Q: What does DFT-PBEsol give for tetragonal TiTaCo₂ (space group P4/mmm, no. 123) (remark: doubtful: it includes the strain energy of another functional's geometry)?
A: The formation energy is -0.27 eV per atom.

Q: What does PW91 give for hexagonal WN (space group P6₃mc, no. 186)?
A: The density of states within about 0.2 eV of the Fermi level is 0.686 states/eV per atom and the mean Fermi velocity is 3.928 10⁵ m/s.

Q: What does DFT (LDA) give for orthorhombic Pb₃HfSn₂O₉ (space group Cmmm, no. 65)?
A: The formation energy is -2.12 eV per atom.

Task: estimate the vdW-DF result for hexagonal ordered AlSe₀.₅S₀.₅ (space group P6̄m2, no. 187) (-2.25% biaxial strain in the (0001) plane).
Answer: theoretical smallest direct gap 2.671 eV

Task: estimate the SevenNet-l3i5 (machine-learned potential) result for Fe2CoPd (space group P4/mmm) (-1.2% uniaxial strain along [001]) (remark: doubtful: it relaxed to a cell whose proportions differ from the given one's by over 8%).
Answer: energy relative to the unstrained cell 0.500 meV/atom and uniaxial stress, positive in tension -0.989 GPa

Q: What does EAM (force field) give for orthorhombic CoPt₂Ni (space group Pmmm, no. 47) (-1.5% biaxial strain in the (100) plane)?
A: The volume is 12.6 Å³ per atom.

Task: estimate the DFT (r2SCAN) result for monoclinic W₂TiVO₈ (space group Cm, no. 8).
Answer: formation energy -2.45 eV per atom

Q: What does DFT-PBE give for trigonal ordered W₀.₇₅Mo₀.₂₅B₂ (space group P3m1, no. 156) (+1.6% uniaxial strain along [0001])?
A: The volume is 9.3 Å³ per atom.

Q: What does PET-OMat-S (machine-learned potential) give for SnPb3SSe2Te (space group Pmm2)?
A: The energy relative to the Pmmm order is 3.683 meV/atom.

Task: estimate the DFT (LDA) result for monoclinic ordered WSe₀.₇₅Te₁.₂₅ (space group Pm, no. 6) (+0.5% biaxial strain in the (001) plane).
Answer: density of states within about 0.4 eV of the Fermi level 0.272 states/eV per atom

Q: What does DFT-PBEsol give for a sheet of GeSb2Te4 (+3% biaxial strain in its plane) (remark: doubtful)?
A: The electron affinity is 5.23 eV.

Task: estimate the DFT-PBE result for orthorhombic ScHfMo₂Ga₂ (space group Amm2, no. 38) (-3% uniaxial strain along [010]) (remark: doubtful: the average over energy may be far from the value at the Fermi level itself, and can even change the other way).
Answer: density of states within about 0.4 eV of the Fermi level 0.706 states/eV per atom

Task: estimate the PBE+D3(BJ) result for monoclinic InAlSe₃ (space group Cm, no. 8).
Answer: electron effective mass 0.37 electron masses

Task: estimate the hybrid DFT (HSE06) result for rhombohedral ScGa₃B₄O₁₂ (space group R32, no. 155).
Answer: theoretical smallest direct gap 5.625 eV

Q: What does hybrid DFT (HSE06) give for TiSi3O8 (space group C2) (on the lattice of Si3GeO8)?
A: The theoretical smallest direct gap is 6.316 eV.

Q: What does DFT-PBEsol give for orthorhombic ordered NiP₀.₅As₀.₅ (space group Amm2, no. 38)?
A: The volume is 13.0 Å³ per atom.

Q: What does DFT-PBEsol give for 14H-SiC (at 5 GPa) (remark: doubtful: the differences between the cells may be largely numerical noise or rounding)?
A: The theoretical smallest direct gap is 2.807 eV.
As measured, SiC (cubic, F-43m) at ambient pressure has a smallest direct gap of 6.0 eV (300 K).

Task: estimate the DFT-PBE result for MgZnO2 (space group P4/mmm) (+3% biaxial strain in the (001) plane, other dimensions held).
Answer: energy relative to the unstrained cell 17.26 meV/atom and mean in-plane stress, positive in tension 8.841 GPa

Q: What does DFT-PBEsol give for tetragonal Cd₂PtZn (space group P4/mmm, no. 123) (-1.2% biaxial strain in the (001) plane)?
A: The volume is 17.0 Å³ per atom.

Q: What does DFT-PBEsol give for B2 CoFe (space group Pm-3m)?
A: The bulk modulus is 218 GPa.
Measurements on it find a bulk modulus of 188 GPa (300 K).

Q: What does DFT-PBEsol give for orthorhombic Mg₂SnS₃ (space group Immm, no. 71) (remark: without LO-TO splitting)?
A: The highest zone-center phonon is 277 cm⁻¹.

Q: What does DFT-PBE give for HgCdTe2 (space group F-43m)?
A: The density is 6.498 g/cm³, the mean distance to the nearest neighbour is 2.864 Å and the lattice constant a is 13.24 Å.

Task: estimate the rev-vdW-DF2 result for rhombohedral K₄AlTaCl₁₂ (space group R3̄m, no. 166).
Answer: theoretical smallest direct gap 1.278 eV

Task: estimate the BLYP result for orthorhombic ordered Ta₀.₅Nb₀.₅N (space group Imm2, no. 44) (remark: doubtful).
Answer: density of states within about 0.2 eV of the Fermi level 0.070 states/eV per atom